Computed values

PET-OMAD-S (machine-learned potential) run on ordered Sn₀.₅Si₂Ge₁.₅C in Cm finished: V/N = 17.3 Å^3/atom
DFT (PBEsol) run on PtNi₃Al₄ in C2/m, Zn on the Pt site, 1 out of 4 finished: density of states within about 0.4 eV of the Fermi energy = 0.349 states/eV per atom
r2SCAN+D3(BJ)-ATM run on TaSnS₄ in P2/m, two-dimensional crystal, N = 2 layers finished: density of states within about 0.2 eV of the Fermi energy = 0.385 states/eV per atom
DFT-LDA run on ordered Hf₀.₅Ti₀.₅Si in P2₁/m, (0 1 0)-oriented surface, 9.3 Å slab finished: E_vac − EF = 4.01 eV
DFT (PBE) run on Co₂Ni₂CuPd₃ in Pmm2 finished: net magnetization = 0.72 μB per atom
DFT (PBEsol) run on zinc-blende mercury(II) sulfide, (1 1 0)-oriented surface, 12.5 Å slab finished: surface energy per unit area = 0.25 J m-2
DFT-LDA run on ordered In₀.₅Ga₀.₅As₀.₅Sb₀.₅ in R3m, neutral Sb self-interstitial, 52 atoms/cell finished: maximum atomic displacement in the host lattice = 1.684 Å
PET-OMat-S (machine-learned potential) run on Ag₅Pb₂O₆ in P3̄1m, Sb on the Pb site, 1 out of 4 finished: ΔE_sub = -1.85 eV
DFT (PBEsol) run on ordered TiSi₀.₅Ge₀.₅ in Cmmm, (0 1 0)-oriented surface, 8.6 Å slab finished: density of states within about 0.2 eV of the Fermi energy = 0.749 states/eV per atom
DFT (PBEsol) run on lanthanum orthotantalate (LaTaO₄) in C2/c, (0 1 0)-oriented surface, 11.4 Å slab finished: surface energy per unit area = 1.17 J m-2
DFT (PBEsol) run on K₄PtNiH₄ in P4/mmm finished: unit-cell parameter a = 4.024 Å, lattice constant c = 11.98 Å
DFT (PBE) run on BaAg2As2 in I4/mmm finished: unit-cell parameter a = 4.582 Å, lattice constant c = 11.42 Å; vs experiment: a = 4.603, c = 10.867 Å (295 K, diffraction)
PET-OMat-S (machine-learned potential) run on Ge5Si9 in R3m, Sn substituting for Ge (site 4 of 5), 1 in 15 finished: ΔE_sub = 0.54 eV
DFT (r2SCAN) run on YRu₂Si₂ in I4/mmm, Zr on the Y site, 1 out of 5 finished: unit-cell parameter a = 4.151 Å, lattice constant c = 9.472 Å, avg. dopant–NN distance (18 neighbors) = 3.191 Å, relative change in mean atomic volume = -1.431 %
DFT (PBE) run on CoCuGeSi in Pmn2₁, (0 1 0)-oriented surface, 11.3 Å slab finished: E_vac − EF = 4.73 eV
PET-OMat-S (machine-learned potential) run on Hf₂TiMoC₄ in C2/m, (0 1 0)-oriented surface, 4.7 Å slab finished: surface energy per unit area = 3.14 J m-2
DFT (PBEsol) run on Al5PAs4 in Cm (remark: doubtful) finished: electron effective mass = 0.31 m₀
PBEsol+D3 run on Mg2Bi in Amm2, (010) surface, 3.5 Å film (remark: doubtful) finished: E_vac − EF = 3.94 eV
DFT (PBE) run on CrMoCN in P6̄m2, (112̄0)-oriented surface, 6.9 Å slab (remark: doubtful) finished: density of states within about 0.2 eV of the Fermi energy = 0.630 states/eV per atom
r2SCAN+rVV10 run on AlGa₂B₃N₃As₃ in P6̄2m finished: V/N = 16.0 Å^3/atom
DFT (PBEsol) run on MgZn4O5 in I-4, (100) surface, 3.6 Å film finished: surface energy per unit area = 1.79 J m-2
HSE06@PBE run on CaMgS2 in R-3m, (11-20) surface, 7.7 Å film finished: electron affinity χ = 2.16 eV
SCAN run on ordered Ge₀.₁Si₀.₉ in I4̄m2, neutral Ge monovacancy, Ge-rich limit, 50-atom supercell (remark: doubtful: it includes the strain energy of another functional's geometry) finished: ΔEf = 3.98 eV
DFT (PBE) run on Pb₃SSeTe in P3m1, neutral Cu interstitial defect, 24 atoms per supercell, pure elements as reference (remark: doubtful: it includes the strain energy of another functional's geometry) finished: ΔEf = 1.14 eV